Computed values

compound, symmetry, system, method, result, lab value
Ti2SeS, P-6m2, -, PBE, E_form -1.28 eV atom⁻¹, -
triclinic intermetallic KHg, "P-1, #2", "biaxial ε∥ = -1.5%, (001) plane", PBEsol, V/N 35.2 Å3/atom, unstrained KHg (P-1): volume 36.73 Å³/atom (diffraction)
ilmenite ZnSnO3, -, "+3% equibiaxial strain in (0001), other strain components zero", PBEsol, avg. NN distance rNN 2.070 angstrom; shortest Zn–X distance (X in the first shell) 2.065 angstrom; d_max from Zn to its first coordination shell 2.386 angstrom, -
orthorhombic intermetallic AuAg2Sn, "Pmm2, #25", "biaxial ε∥ = -1.6%, (010) plane", PBEsol, unit-cell edge length a 2.967 angstrom; lattice parameter b 9.518 angstrom; unit cell dimension c 5.250 angstrom; ρ 11.90 g cm⁻³; avg. NN distance rNN 2.866 angstrom; shortest Au–X distance (X in the first shell) 2.838 angstrom, -
PdPt3Ge2Si2, Pm, +1.2% biaxial strain in the (001) plane, revPBE, density of states N(E) averaged over approximately EF ± 0.2 eV 0.257 states/eV per atom, -
LaSbIn2O6, P-3m1, -, HSE06@PBE, calculated smallest direct gap 3.525 eV, -
HfTi2Se6 (hafnium titanium selenide), -, "ultrathin sheet, uniaxial ΔL/L0 = +2.4% along the in-plane direction orthogonal to a shortest lattice vector", PET-OMat-S (machine-learned potential), elastic strain energy 3.873 meV/atom; uniaxial stress (tension positive) 1.328 N/m, -
tetragonal Bi3 In4 Sb1, "P4mm, #99", -, PBE, energy relative to the Pmma ordering with 25% unlike pairs 0.013 meV/atom, -
orthorhombic GaAl2Sb3 (gallium aluminum antimonide), "Imm2, #44", -, PBE0@PBE, calculated band gap 1.94 eV, -
hexagonal Nb4AlC3 (niobium aluminum carbide), "P6_3/mmc, #194", uniaxial strain ∥ [1-100]: -1.5%, r2SCAN, density of states N(E) averaged over approximately EF ± 0.4 eV 0.274 states/eV per atom, -
orthorhombic Ta2O5 (tantalum oxide), "Pbam, #55", applied [010]–[100] shear of +1.12%, PBE, average electron effective mass 0.71 mₑ, -
WMo, Cmmm, -1% biaxial strain in the (100) plane, EAM (force field), min. optical phonon freq. at Γ (imag. as negative) 153.8 1/cm, -
cubic Sr2HfPbO6 (strontium hafnium lead oxide), "Fm-3m, #225", -, optB88-vdW, average electron effective mass 0.33 mₑ, -
monoclinic Ga2 O7 Si2, "C2/c, #15", -, PBEsol, V/N 11.1 Å3/atom, -
monoclinic C1 Ge1 O6 Si1, "P2, #3", -, PBE, E_form -1.67 eV atom⁻¹, -
WHfSi2O8, Imm2, -, SevenNet-0+D3(BJ) (machine-learned potential), V/N 10.1 Å3/atom, -